Simulation summary

Task: estimate the r2SCAN meta-GGA result for NiCo6Ag in P4/mmm (at 3 GPa).
Answer: cell volume per atom 11.5 Å3/atom

Q: What does CHGNet 0.3.0 (machine-learned potential) give for Nb$_{5}$B$_{6}$ in No. 65 (+0.5% uniaxial strain parallel to [010])?
A: The cell volume per atom is 11.0 Å3/atom.

Q: What does HSE06 hybrid DFT give for Ni$_{2}$AgCu$_{5}$ in No. 25 (-2% uniaxial strain parallel to [100])?
A: The cell volume per atom is 12.2 Å3/atom.

Task: estimate the PET-OMat-S (machine-learned potential) result for Ag2HgGeS2Te2 in C2.
Answer: cell volume per atom 28.3 Å3/atom

Q: What does SevenNet-0 (machine-learned potential) give for MnFe$_{5}$Pd$_{2}$ in No. 47 ((001) in-plane biaxial strain of +2%) (remark: doubtful: it relaxed to a cell whose proportions differ from the given one's by over 8%)?
A: The cell volume per atom is 12.9 Å3/atom.

Task: estimate the r2SCAN+D3(BJ) result for NbPt$_{2}$S$_{4}$Se$_{2}$ in No. 12 (under 1.5 GPa pressure).
Answer: cell volume per atom 19.6 Å3/atom

Q: What does r2SCAN+D3(BJ)-ATM give for ilmenite CdSnO$_{3}$ in No. 148 (+1.2% uniaxial strain parallel to [1$\bar{1}$00])?
A: The cell volume per atom is 13.0 Å3/atom.

Q: What does rev-vdW-DF2 give for Hf$_{4}$ZrS$_{6}$Se$_{4}$ in No. 156 (under 0.5 GPa pressure)?
A: The cell volume per atom is 22.8 Å3/atom.

Q: What does DFT (PBEsol) give for PbB$_{2}$Se$_{4}$ in No. 97?
A: The cell volume per atom is 21.5 Å3/atom.

Q: What does rev-vdW-DF2 give for ScSb$_{3}$Se$_{4}$TeS in No. 6 (under 1.5 GPa pressure)?
A: The cell volume per atom is 26.1 Å3/atom.

Task: estimate the PET-OMat-S (machine-learned potential) result for Heusler MnNi$_{2}$Sb in No. 225 (+2% uniaxial strain parallel to [001]).
Answer: cell volume per atom 13.9 Å3/atom
When unstrained MnNi2Sb (Fm-3m) is measured, the volume is 13.50 Å³/atom (diffraction).

Q: What does SevenNet-l3i5 (machine-learned potential) give for CoP$_{2}$O$_{6}$ in No. 162 (remark: not the ground state)?
A: The cell volume per atom is 8.7 Å3/atom.
When CoP2O6 (C2/c) is measured, the volume is 11.84 Å³/atom (diffraction).

Q: What does r2SCAN meta-GGA give for MgGa$_{2}$SnN$_{4}$ in No. 25 (-3.6% uniaxial strain parallel to [010])?
A: The cell volume per atom is 12.4 Å3/atom.

Q: What does r2SCAN meta-GGA give for Sn$_{4}$GePb$_{3}$ in No. 156?
A: The cell volume per atom is 36.0 Å3/atom.

Q: What does DFT (PBEsol) give for ordered Sn0.5Ge0.5Sc2Se4 in R3m, no. 160?
A: The cell volume per atom is 25.8 Å3/atom.

Task: estimate the WC result for CsNbS$_{2}$ in No. 187.
Answer: cell volume per atom 21.7 Å3/atom

Task: estimate the MACE-MPA-0+D3(BJ) (machine-learned potential) result for Ca$_{3}$SiO in No. 74 (+1% uniaxial strain parallel to [100]).
Answer: cell volume per atom 20.9 Å3/atom
As measured, unstrained Ca3SiO (Pnma) has a volume of 20.98 Å³/atom (diffraction).

Q: What does HSE06+D3 give for TiZr$_{3}$SSe$_{7}$ in No. 156 ((0001) in-plane biaxial strain of +2.4%)?
A: The cell volume per atom is 25.6 Å3/atom.

Task: estimate the DFT (PBEsol) result for MnNi5Ga4 in P4/mmm.
Answer: cell volume per atom 11.9 Å3/atom

Task: estimate the AM05 result for Cr$_{3}$Ir in No. 223 ((001) in-plane biaxial strain of +3%).
Answer: cell volume per atom 12.5 Å3/atom
In experiments on unstrained Cr3Ir (Pm-3n), the volume is 12.71 Å³/atom (diffraction).

Q: What does r2SCAN+D3(BJ)+SOC give for AuPd$_{2}$CuSn$_{2}$ in No. 156 (+1% uniaxial strain parallel to [1$\bar{1}$00])?
A: The cell volume per atom is 16.6 Å3/atom.

Q: What does DFT (PBEsol) give for Li$_{2}$MnZrSe$_{4}$ in No. 10 (alternating spin-up and spin-down (100) planes)?
A: The cell volume per atom is 19.5 Å3/atom.

Task: estimate the PET-OMat-S (machine-learned potential) result for MoAs$_{2}$ in No. 36 (under 6 GPa pressure).
Answer: cell volume per atom 16.6 Å3/atom
In the lab, MoAs2 (C2) at ambient pressure shows a volume of 16.77 Å³/atom (diffraction).

Q: What does MACE-MPA-0 (machine-learned potential) give for Y$_{3}$O$_{4}$Br in No. 123?
A: The cell volume per atom is 17.6 Å3/atom.